First-principles data

Compound & Space group & System & Theory & Remark & Result & experiment \\
\hline
Cs2PdC2 & P-3m1 & at 2 GPa & PBE+rVV10L & without LO-TO splitting & highest phonon wavenumber at q = 0 (without LO–TO splitting) 1845 cm-1 & Cs2PdC2 (P-3m1) at ambient pressure: highest zone-centre phonon 1841 cm⁻¹ (powder, Raman) \\
tetragonal MgLiSb & P4/nmm, No. 129 & - & r²SCAN & without LO-TO splitting & highest phonon wavenumber at q = 0 (without LO–TO splitting) 360 cm-1 & - \\
tetragonal Ga7Co4Cr4 & I4/mmm, No. 139 & - & GGA-PBE & - & lattice parameter a 12.91 Å; length of lattice vector c 5.045 Å & - \\
KYS2 & R-3m & - & GW (G0W0 from PBEsol) & - & computed band gap 3.82 eV & KYS2 (R-3m): optical gap 4.01 eV (at room temperature, from photoluminescence excitation spectra, on an Eu-doped single crystal) \\
MnFePd & I4mm & - & GGA-PBE & - & average volume per atom 13.1 A^3/atom & - \\
Ru8N5 & P4/mmm & on the lattice of Ta8N5 & MS2 & - & electronic DOS in a window of about ±0.4 eV centered on the Fermi energy 1.088 states/eV per atom; spin polarisation of the electronic states near the Fermi level -15.47 %; largest local magnetic moment (spin contribution) 0.908 μ_B & - \\
monoclinic Al3Ga3Au2Ir2 & Pm, No. 6 & +1.6% [001] uniaxial strain & PET-MAD-S 1.6 (machine-learned potential) & - & average volume per atom 16.6 A^3/atom & - \\
cubic NbTa3C4 & Pm-3m, No. 221 & +2.4% (001) biaxial strain & GGA-PBEsol & doubtful: it includes the strain energy of another functional's geometry & strain energy E_s 43.87 meV per atom & - \\
Mg3ZnF8 & Cmmm & - & GGA-PBEsol & - & ΔH_f -3.25 eV atom⁻¹ & - \\
Sc2AlN3 & R3 & - & GGA-PBE & - & ΔH_f -1.53 eV atom⁻¹ & - \\
orthorhombic CoCaOSe & Cmcm, No. 63 & - & GGA-PBEsol & - & mass density 5.198 g/cm^3; average nearest-neighbor distance 2.137 Å; lattice parameter a 3.428 Å; b 13.21 Å; length of lattice vector c 5.474 Å; ⟨d⟩ from the Ca site to its 10 NNs 2.867 Å & - \\
cubic FeMn & Pm-3m, No. 221 & - & DFT-LDA & - & Debye temperature Θ_D from the average sound velocity 551.6 K & - \\
Ag3IBr2 & P-3m1 & - & GGA-PBE & - & average volume per atom 26.3 A^3/atom & - \\
PbWO5 & Pm & - & GGA-PBEsol & - & average volume per atom 13.9 A^3/atom & - \\
cubic In3La & Pm-3m, No. 221 & - & AM05 & - & frequency of the lowest Γ-point optical mode (negative values denote imaginary frequencies) 71.52 cm-1 & - \\
tetragonal Al3Ti & I4/mmm, No. 139 & in the VAl3 lattice & PET-MAD-S 1.6 (machine-learned potential) & - & frequency of the lowest Γ-point optical mode (negative values denote imaginary frequencies) 243.8 cm-1 & - \\
trigonal ZnMgO2 & P3m1, No. 156 & under 10 GPa & HSE06+D3(BJ)-ATM & - & computed smallest valence-to-conduction band gap at the same k-point 3.653 eV & ZnMgO2 (alloy, P63mc): band gap 4.5 eV (film) \\
trigonal WNbSSe3 & P3m1, No. 156 & - & GFN1-xTB (tight binding) & - & average volume per atom 17.8 A^3/atom & - \\
cubic PtLi2Sb & F-43m, No. 216 & - & r²SCAN & - & electronic DOS in a window of about ±0.2 eV centered on the Fermi energy 0.291 states/eV per atom; ⟨v_F⟩ 8.603 10⁵ m/s; polycrystalline shear modulus in the Voigt-Reuss-Hill approximation 33.18 GPa; isotropic Young's modulus in the Voigt–Reuss–Hill (VRH) scheme 88.48 GPa; elastic stiffness coefficient c11 105.2 GPa; elastic stiffness coefficient c12 80.28 GPa & - \\
t-HfO2 & - & -1% (110) biaxial strain & WC & without LO-TO splitting & highest phonon wavenumber at q = 0 (without LO–TO splitting) 677 cm-1 & unstrained HfO2 (monoclinic, P21/c): highest zone-centre phonon 774 cm⁻¹ (highest Raman-active mode, Raman spectroscopy) \\
monoclinic SnGe2SiO8 & P2/m, No. 10 & -0.5% (001) biaxial strain & HSE06@PBE & - & computed smallest valence-to-conduction band gap at the same k-point 3.668 eV & - \\
trigonal Sn3V2S8Se2 & P3m1, No. 156 & - & PBE+D3(BJ) & - & ΔH_f -0.56 eV atom⁻¹ & - \\
trigonal TiPI & P3m1, No. 156 & - & HSE & - & computed smallest valence-to-conduction band gap at the same k-point 1.412 eV & - \\
MgMnSSe & - & 2D sheet & r²SCAN & not the ground state & net magnetization 1.25 Bohr magnetons per atom & - \\
cubic AlLaO3 & Pm-3m, No. 221 & - & r²SCAN & doubtful: it includes the strain energy of another functional's geometry & ΔH_f -3.68 eV atom⁻¹ & AlLaO3 (R-3c): formation enthalpy -3.7185 eV/atom (298 K) \\
orthorhombic ZnCd2S2Se & Imm2, No. 44 & -2.4% (010) biaxial strain & HSE06@PBE & - & computed smallest valence-to-conduction band gap at the same k-point 1.706 eV & - \\
HfSiC2 & R3m & - & GW (G0W0 from PBE) & - & computed band gap 1.69 eV & - \\
WMoC2 & R-3m & - & GGA-PBE & doubtful: it includes the strain energy of another functional's geometry & ΔH_f 0.15 eV atom⁻¹ & - \\
Mn7Co & Cmmm & - & GGA-PBE & - & electronic DOS in a window of about ±0.2 eV centered on the Fermi energy 1.526 states/eV per atom; spin polarisation of the electronic states near the Fermi level 74.49 %; largest local magnetic moment (spin contribution) 2.119 μ_B & - \\
orthorhombic Pb2Mg2SeTe3 & Fmm2, No. 42 & - & r²SCAN & - & average volume per atom 38.1 A^3/atom & - \\
CaF2-type NiSi2 & - & under 8 GPa & r²SCAN & - & average volume per atom 12.4 A^3/atom & NiSi2 (Fm-3m) at ambient pressure: volume 13.17 Å³/atom (diffraction) \\
BaCu2Se2 & I4/mmm & - & GGA-PBEsol & - & polycrystalline shear modulus in the Voigt-Reuss-Hill approximation 24.49 GPa; isotropic Young's modulus in the Voigt–Reuss–Hill (VRH) scheme 65.31 GPa; elastic stiffness coefficient c11 121.9 GPa; elastic stiffness coefficient c12 26.44 GPa; elastic stiffness coefficient c13 47.30 GPa & - \\